LaOS [C2/m] | r²SCAN+rVV10 | average volume per atom: 19.1 Å³/atom; vs experiment: LaOS (Cmce): volume = 19.43 Å³/atom (diffraction)
Cs₂GaIBr₆ [C2/c] | HSE | calculated bandgap: 3.56 eV
LiBiO2 [Pnma] | r²SCAN+D4 | net magnetization: 0.00 μB/atom
Na₂PdF (sodium palladium fluoride) [R-3m] | GGA-PBEsol | ρ(300 K): 13.1 micro-ohm cm
AgBiTe₂ (silver bismuth telluride) [R-3m] | HSE | ΔHf: -0.20 eV/atom
NiCuSn₂ intermetallic [P-3m1] | phonons alone in r²SCAN, at 300 K | electron mean free path λ at 300 K (r2SCAN): 14.9 nm
MgAuGa₄ intermetallic [I4/mcm] | r²SCAN | volume-normalized absorption cross-section of a small spherical particle in water, averaged over λ = 700–1350 nm: 2.3 μm² per μm³ | volume-normalized absorption cross-section of a small spherical particle in water, averaged over λ = 400–700 nm: 7.6 μm² per μm³
RuOsB4 [Pmm2] | r²SCAN | net magnetization: 0.00 μB/atom
Na₃Cu₄Se₄ (sodium copper selenide) [P2/m] | r²SCAN+rVV10 | minimum ħω_p over polarizations: 0.40 eV | solar absorptance of a flat surface: 72 % | negative of the ratio of the real to the imaginary part of the permittivity at 633 nm: 0.00 | reflectivity R(λ = 633 nm): 21 %
Ca₂CdAs₂ (calcium cadmium arsenide) [Cmc2₁] | r²SCAN | D_calc: 4.46 g/cm^3 | signed distance to the hull of all other phases (positive above): -54 meV/atom | E_coh: 3.32 eV/atom
Ti₂InB₂ (titanium indium boride) [P-6m2] | r²SCAN+rVV10, from the optical spectrum | intraband plasma frequency: 3.74 eV
Ca₂ZnH₂ (calcium zinc hydride) [I4/mmm] | r²SCAN+rVV10 | net magnetization: 0.00 μB/atom
LiBiSe₂ (lithium bismuth selenide) [Fd-3m] | r²SCAN | average volume per atom: 24.4 Å³/atom
ScZrSi₂ (scandium zirconium silicide) [Amm2] | linear response in PBEsol | electron-phonon coupling constant λ: 0.19
K₃Si₃B₂O₁₀Cl [P1] | r²SCAN | average volume per atom: 13.7 Å³/atom
CsTlGe₂I₆ [R3] | r²SCAN+rVV10 | net magnetization: 0.00 μB/atom
ScInCl₆ (scandium indium chloride) [R3] | HSE | calculated direct band gap: 4.92 eV
LaRh2Ge2 [I4/mmm] | r²SCAN | net magnetization: 0.00 μB/atom
ZrTl intermetallic [P4/mmm] | GGA-PBEsol | minimum eigenvalue of the electron-phonon resistivity tensor ρe-ph at 300 K: 11.63 micro-ohm cm | ρ_max/ρ_min over crystal directions: 2.61 | phonon-limited electrical resistivity at 77 K from the Ziman formula: 2.64 micro-ohm cm | temperature coefficient of resistivity (TCR) due to electron-phonon scattering at 300 K: 0.352 % per K | τ_Drude(300 K): 11.6 fs | DFT-PBEsol intraband plasma frequency: 5.37 eV
K₃Cu₃P₂ (potassium copper phosphide) [R-3m] | r²SCAN | D_calc: 3.32 g/cm^3 | signed distance to the hull of all other phases (positive above): -48 meV/atom | E_coh: 3.04 eV/atom
Pb₂HfTiO₆ (lead hafnium titanium oxide) [I4mm] | r²SCAN | conduction-band effective mass: 1.08 m0
Ca₄GeN₄ [P2₁/c] | HSE | calculated bandgap: 2.46 eV
Mg₆HgCd₂ intermetallic [P-62m] | r²SCAN | net magnetization: 0.00 μB/atom
Hf₃Si₂ (hafnium silicide) [P4/mbm] | PET-OMAD, Reuss's bound at 300 K (on a structure that the potential relaxed and DFT didn't) | Reuss-averaged bulk modulus BR at 300 K (ML potential): 124 GPa
KNa₃Ca₄B₄O₁₂ [P1] | a learned potential, harmonic, on a structure that the potential relaxed and DFT didn't | lowest zone-center optical phonon frequency (MLIP, imaginary shown as negative): 52 cm^-1 | highest Γ-point phonon frequency without LO-TO splitting (machine-learning potential): 1320 cm^-1 | lowest vibrational wavenumber among modes that double the unit cell (machine-learned force field, negative when imaginary): 34 cm^-1 | largest imaginary phonon frequency from a machine-learning potential (given as negative, 0 if none): 0 cm^-1 | highest phonon frequency from a machine-learned interatomic potential: 1390 cm^-1 | mean phonon frequency ⟨ω⟩ (MLIP): 453 cm^-1
NaBO2 [Cmc21] | HSE | calculated bandgap: 6.12 eV
perovskite-type ScRh₃B | linear response in PBEsol | electron-phonon coupling constant λ: 0.29
KTe₂O₆ [C2/m] | G0W0 with spin-orbit coupling | calculated bandgap: 3.06 eV
CaCdSn₂O₆ (calcium cadmium tin oxide) [R3] | HSE | calculated bandgap: 3.56 eV
ZrMnSi (zirconium manganese silicide) [Pnma] | GGA-PBE | D_calc: 6.13 g/cm^3 | signed distance to the hull of all other phases (positive above): -38 meV/atom | E_coh: 5.59 eV/atom | density of states at the Fermi energy: 0.39 per eV per atom
YNi2Si2 [I4/mmm] | phonons alone in PBEsol, at 300 K | electron mean free path at 300 K: 7.2 nm
CsBiF₄ (cesium bismuth fluoride) [Cmc2₁] | r²SCAN with spin-orbit coupling | VBM spin splitting (r2SCAN): 3 meV | Rashba spin-orbit coupling strength at the top of the valence band in r2SCAN: 0.12 eV Å | fraction of the valence-band-edge spin texture along a single axis (r2SCAN): 100 % | overall proportion of VBM spin polarization along one axis from r2SCAN: 100 % | spin splitting at the bottom of the conduction band with the r2SCAN meta-GGA: 104 meV